A15 V3Si by LDA → atomic volume 12 Å³/atom [measured: volume = 13.24 Å³/atom (diffraction)]
In2GeSiO7 in No. 8, -3% strain applied along the [100] axis by PBEsol → unit cell dimension a 6.402 Å, b 8.869 Å, length of lattice vector c 4.883 Å, mass per unit volume 5.405 g/cc, average nearest-neighbor distance 1.765 Å, shortest In nearest-neighbour distance 2.085 Å
ZrSi3O8 in C2 by PBEsol → mass per unit volume 2.334 g/cc, average nearest-neighbor distance 1.649 Å, unit cell dimension a 7.497 Å, b 7.619 Å, length of lattice vector c 7.559 Å, cell angle beta (conventional cell) 90.03 degrees
ScAlIn2O6 in No. 146, -1.5% strain applied along the [0001] axis by PBEsol → mean transverse normal strain 0.349 %
BaPbGe2O6 in P4/mmm by MACE-MPA-0 (machine-learned potential) → G_VRH 88.35 GPa, E_Hill 223.1 GPa, elastic modulus C11 219.2 GPa, elastic modulus C12 123.7 GPa, elastic modulus C13 123.4 GPa, elastic modulus C33 231.5 GPa
Ba2BiSbS6 in No. 12 by WC (remark: doubtful) → electronic DOS in a window of about ±0.2 eV centered on the Fermi energy 0.166 states/eV per atom
PtSi in No. 129 by PBEsol → atomic volume 14 Å³/atom [measured: PtSi (Pnma): volume = 14.79 Å³/atom (diffraction)]
Zn2SSe in No. 31 by r2SCAN → lowest zone-center optical phonon frequency (negative if imaginary) 58.58 cm^-1, average high-frequency dielectric constant 5.849, isotropically averaged refractive index n(λ → ∞) 2.418
LaIr2 in No. 227, +2.4% strain applied along the [110] axis by PBE → electronic DOS in a window of about ±0.2 eV centered on the Fermi energy 0.574 states/eV per atom, elastic strain energy 6.021 meV/atom, axial stress under uniaxial loading (tensile positive) 4.162 GPa
LiIn2H6 in No. 150 by PET-OMat-S (machine-learned potential) → elastic modulus C44 21.64 GPa, ν (Hill average) 0.359, longitudinal wave speed c_L in a polycrystal 3.361 km s⁻¹, polycrystalline shear wave velocity 1.574 km s⁻¹, elastic Debye temperature θ_D 230.5 K
Fe3Co10Pd in No. 156 by r2SCAN → electronic DOS in a window of about ±0.4 eV centered on the Fermi energy 0.849 states/eV per atom, spin polarization around the Fermi energy -69.12 %, largest atomic spin magnetic moment 2.761 μ_B
NbW3CN3 in No. 156, in the VW3CN3 lattice by LDA → electronic DOS in a window of about ±0.2 eV centered on the Fermi energy 0.359 states/eV per atom
NiCo2Si6 in No. 164 by LDA → electronic DOS in a window of about ±0.2 eV centered on the Fermi energy 0.236 states/eV per atom
CsKSn2Br6 in P4/mmm by PBEsol (remark: doubtful: the gap is so narrow that the bands may be inverted) → m_e* 0.07 m_0
VMoN2 in P-3m1, +1% uniaxial strain along [0001] by r2SCAN → atomic volume 9 Å³/atom
Cd4HgTe5 in No. 160, (0001) in-plane biaxial strain of +1.6%, no out-of-plane cell relaxation by Stillinger-Weber (force field) → elastic strain energy 5.308 meV/atom, average in-plane normal stress (+ tensile, − compressive) 1.520 GPa
L10 NiFe in P4/mmm, +3% uniaxial strain along [001] by PBEsol → electronic DOS in a window of about ±0.2 eV centered on the Fermi energy 0.642 states/eV per atom, mean carrier speed at the Fermi energy 4.473 10⁵ m/s, spin polarization around the Fermi energy -30.50 %, largest atomic spin magnetic moment 2.527 μ_B, elastic strain energy 6.241 meV/atom, axial stress under uniaxial loading (tensile positive) 6.203 GPa [measured: unstrained NiFe (alloy, Fm-3m): ordered moment = 2.6 μB (for Fe, neutron diffuse scattering)]
beta-NaS by PBE+D3(BJ) → calculated smallest valence-to-conduction band gap at the same k-point 1.260 eV
InSe, free-standing 2D crystal, under an in-plane biaxial strain of +3% by PBE+D3(BJ) → m_e* 0.17 m_0
Zr6AgGa2 in P-62m by revPBE → electronic DOS in a window of about ±0.2 eV centered on the Fermi energy 1.048 states/eV per atom
CsCl-type RbI, -2% isotropic strain within the (001) plane by RPBE → calculated band gap E_g 3.4 eV [measured: unstrained RbI (rocksalt, Fm-3m): band gap = 6.1 eV]
Fe2CoNi in No. 123 by LDA (remark: without LO-TO splitting) → maximum zone-center phonon frequency (no LO-TO splitting) 308 cm^-1
SrFe2P2 in No. 139, under 2.5 GPa by PBEsol → atomic volume 15 Å³/atom
Ga6Se5S, free-standing 2D crystal by LDA → EA 3.7 eV